Simulation summary

When CaCr2F10 in C2 is calculated with r2SCAN meta-GGA, the highest spin moment of any atom is 1.960 Bohr magnetons. We ran r2SCAN meta-GGA on Y3Sc2InSb6 (yttrium scandium indium antimonide) in No. 156 and found that its formation energy is -1.03 eV atom⁻¹. We ran DFT (PBEsol) on LiAg2Ge in Fm-3m and found that its elastic constant C44 is 55.43 GPa and its Hill-averaged Poisson ratio is 0.349. When ordered W0.25Mo0.75S2 in No. 25 (at 1.5 GPa) is calculated with PET-OMAD-S+D3(BJ) (machine-learned potential), the volume per atom is 16.0 Å³/atom. We ran DFT-LDA on an isolated sheet of Nb3I8 (niobium iodide) (remark: doubtful: the average over energy may be far from the value at the Fermi level itself, and can even change the other way) and found that its N(E) within ~0.2 eV of E_F is 0.489 states/eV per atom. We ran DFT (PBEsol) on Zr2CoAuSn2 intermetallic in No. 160 and found that its elastic Debye temperature θ_D is 325.3 K. We ran LAK on SrTaP2Br in Ima2 and found that its theoretical electronic band gap is 0.00 eV. We ran DFT (PBEsol) on NiAs-type CrSe (remark: not the ground state) and found that its N(E) within ~0.2 eV of E_F is 0.750 states/eV per atom, its average electron speed at the Fermi level is 3.537 10⁵ m/s, its spin polarization near the Fermi level is 44.10 % and its highest spin moment of any atom is 3.255 Bohr magnetons. As measured, it has an ordered moment of 2.9 μB (powder, for Cr, in the basal plane, neutron diffraction). We ran DFT (PBEsol) on ordered Zr0.5Ti0.5Ge in No. 10 and found that its volume per atom is 17.1 Å³/atom. We ran EAM (force field) on Fe4Ni in R-3m and found that its bulk modulus is 162 GPa. In experiments on Fe0.8Ni0.2 (alloy, ε (hcp), P63/mmc), the bulk modulus is 171.8 GPa (high-pressure phase, extrapolated to zero pressure, diamond-anvil XRD). When HfTi4Se10 in P-3m1 (-1.6% biaxial strain in the (0001) plane) is calculated with PBE+D3(BJ), the a-axis lattice constant is 3.478 Å, the c-axis lattice parameter is 29.59 Å, the density is 6.211 g/cm^3, the mean nearest-neighbour distance is 2.558 Å, the shortest bond length from Ti to its first coordination sphere is 2.540 Å and the distance from titanium to the furthest atom in its first coordination sphere is 2.541 Å. When ordered Mg0.75Zn0.25O in No. 12 is calculated with GW (G₀W₀@PBE), the theoretical electronic band gap is 5.46 eV. When HfFeGe2 (hafnium iron germanide) in No. 71 is calculated with DFT (PBE), the a-axis lattice constant is 5.267 Å, the b is 7.976 Å and the c-axis lattice parameter is 17.55 Å. When HfZrSnO6 (hafnium zirconium tin oxide) in No. 156 (at 7.5 GPa) is calculated with DFT-LDA, the hole effective mass (harmonic mean over directions) is 0.941 m0. We ran DFT (PBEsol) on ordered Mg0.5Hg0.5S in No. 160 ((0001) in-plane biaxial strain of -1.5%) (remark: without LO-TO splitting) and found that its maximum zone-center phonon frequency (no LO-TO splitting) is 340 cm^-1. We ran DFT (PBE) on PtIr3Ge2Si2 in No. 38 and found that its density is 13.67 g/cm^3, its mean nearest-neighbour distance is 2.507 Å, its a-axis lattice constant is 3.783 Å, its b is 6.022 Å, its c-axis lattice parameter is 10.38 Å and its average Ir-site bond length (first coordination sphere) is 2.700 Å. When BiPd intermetallic in No. 166 is calculated with r2SCAN meta-GGA, the N(E) within ~0.2 eV of E_F is 0.436 states/eV per atom and the average electron speed at the Fermi level is 9.471 10⁵ m/s. When ordered In0.5Ga0.25Al0.25O in No. 162 (-1.5% biaxial strain in (0001), no Poisson relaxation) is calculated with DFT (PBE), the mean nearest-neighbour distance is 2.031 Å, the shortest bond length from In to its first coordination sphere is 2.281 Å and the distance from indium to the furthest atom in its first coordination sphere is 2.284 Å. When In2F (indium fluoride) in No. 164 is calculated with DFT (PBEsol), the bulk modulus is 46 GPa. We ran DFT (PBE) on HfTiGe2O8 in I-4m2 and found that its volume per atom is 11.5 Å³/atom. We ran DFT (PBE) on Rb3PBr6 in No. 225 and found that its volume per atom is 39.6 Å³/atom. When L12 Pd3Fe in Pm-3m is calculated with DFT (PBEsol), the magnetic moment is 1.07 Bohr magnetons per atom. In the lab, it shows a saturation moment per atom of 1 μB (Cu3Au type, approximate value). When Hf4VCr2N7 (hafnium vanadium chromium nitride) in No. 12 is calculated with PW91 (remark: doubtful: it includes the strain energy of another functional's geometry), the formation energy is -1.53 eV atom⁻¹. We ran PBE+D3(BJ) on CuTe2I in No. 14 (under +4.5% shear between [001] and [010]) (remark: doubtful: it relaxed to a cell whose proportions differ from the given one's by over 8%) and found that its m_e* is 0.44 m0.